- Al₃As₂Sb (space group No. 186): PBEsol enthalpy of formation -0.29 eV per atom
- stannite Cu2CdSiTe4 (space group I-42m), Re substituting for Cd, 1 in 4: PBEsol (remark: doubtful: the moment doesn't fit the electron count, so bands are partly filled on this k-mesh) total spin moment per cell 1.23 μB, maximum spin magnetic moment on a single atom 0.580 μB
- TaAs2 (space group C2/m), neutral O interstitial, 36-atom cell, As-rich: BEEF-vdW (remark: doubtful: it includes the strain energy of another functional's geometry) formation energy -0.63 eV
- MnSnSb₂O₈ (space group No. 65), point defect V_{Sb} (q = 0), 24-atom cell: WC (remark: not the ground state) DOS within ~0.4 eV of EF 0.261 states/eV per atom, DOS spin polarization near EF 72.35 %, total spin moment per cell 5.03 μB, maximum spin magnetic moment on a single atom 2.577 μB
- Sr₃Rh₈B₆ (space group No. 69), point defect N_{B} (5-fold site), 1 in 12: r²SCAN DOS within ~0.4 eV of EF 0.260 states/eV per atom
- InSnGaF6 (space group P3): HSE06 theoretical widest band gap in the vicinity of the Fermi level 3.926 eV, theoretical HOMO-LUMO energy gap ΔEHL 3.926 eV
- Sr₄SbP₂ (space group No. 122), point defect As_{Sb}, 1 in 4: r²SCAN+rVV10 ΔE_sub -0.41 eV
- SrMnF₆ (space group No. 166), point defect O_{F}, 1 in 24: r²SCAN (remark: doubtful) theoretical widest band gap in the vicinity of the Fermi level 1.827 eV, theoretical HOMO-LUMO energy gap ΔEHL 1.827 eV
- CeScSi (space group No. 139): PBEsol DOS within ~0.2 eV of EF 3.071 states/eV per atom, DOS spin polarization near EF 49.10 %, maximum spin magnetic moment on a single atom 0.678 μB [measured: CeScSi (P-1): ordered moment 1.51 μB (for Ce, 1.5 K, neutron powder diffraction)]
- Hf₂N₂Se (11-20) surface (space group No. 194), 5.4 Å film: PBEsol ionization potential (IP) 6.11 eV
- ordered Sn₀.₂₅Si₀.₂₅Ge₀.₅ (space group No. 21), point defect V_{Si} (q = 0) (site 1 of 2), 24-atom cell: LDA theoretical HOMO-LUMO energy gap ΔEHL 0.000 eV
- LaGd₅PtMg₂ (space group No. 38): PET-OMat-S (machine-learned potential) VRH shear modulus G 16.75 GPa, Young's modulus (Voigt–Reuss–Hill average) 43.73 GPa, highest zone-center phonon frequency of the computed cell 195.9 cm⁻¹, νH 0.306, longitudinal sound speed in the polycrystalline material 2.880 km/s, vt (polycrystal) 1.524 km/s
- Mn₁₁Si₅ (space group No. 221), point defect Si_{Mn} (q = 0) (next to 3 Mn and 5 Si), 32-atom cell: r²SCAN (remark: doubtful) average outward displacement of the defect's nearest neighbors 0.061 Å, maximum displacement of a host atom from its unrelaxed position 0.179 Å
- Ga₂B₅N₆As (space group No. 8), point defect Cd_{Ga} (3-fold site), 1 in 6: LDA (remark: doubtful: it includes the strain energy of another functional's geometry) ΔE_sub 2.66 eV
- ZrAsS (space group No. 12), point defect Nᵢ (q = 0), 30-atom cell, from the pure elements: r²SCAN+SOC (remark: doubtful: it includes the strain energy of another functional's geometry) formation energy 0.92 eV
- Rh₂CoAl₃ (101) surface (space group No. 123), 11.1 Å film: HSE06 net magnetic moment μ 0.14 μ_B/atom